Calculated properties

formula  symmetry  system  theory  remark  maximum zone-center phonon frequency (no LO-TO splitting) [cm^-1]  expt.
hexagonal zinc germanium dinitride  P6₃/mmc  -  DFT-r2SCAN  without LO-TO splitting  986  ZnGeN2 (Pna21): highest zone-centre phonon = 785.9 cm⁻¹ (single crystal, polarized micro-Raman)
CsKRb2Na4Te4  I4mm  -  DFT-PBEsol  without LO-TO splitting  188  -
rhombohedral discandium carbide  R3̄m  -  PET-OMAD-S (machine-learned potential)  without LO-TO splitting  477  -
Cd4SnSe2Te3  R3m  on the lattice of Pb4SnSe2Te3  DFT-PBEsol  without LO-TO splitting  147  -
CaMgZn2Al  I-4m2  -  DFT-PBEsol  without LO-TO splitting  276  -
tetragonal zirconium monotelluride  P4/nmm  -  DFT-r2SCAN  without LO-TO splitting  201  -
tetragonal BaPtSr  I4mm  -  DFT-HSE06  without LO-TO splitting  127  -
rhombohedral F₃NO₄Sn₃  R3  at a pressure of 2.5 GPa  DFT-HSE06  without LO-TO splitting  1434  -
tetragonal BCLa₄Pd₂Zn₂  I4/mmm  under uniaxial strain of -2.4% in the [100] direction  DFT-PBEsol  without LO-TO splitting  800  -
rhombohedral AgAl₂Ni  R3m  -  vdW-DF2  without LO-TO splitting  313  -
orthorhombic HgPb₂Sn₂Te₅  Imm2  -  DFT-PBEsol  without LO-TO splitting  118  -
BiTeF  P63mc  -1% biaxial strain in the (0001) plane  PBE0-1/3+SOC  without LO-TO splitting  223  -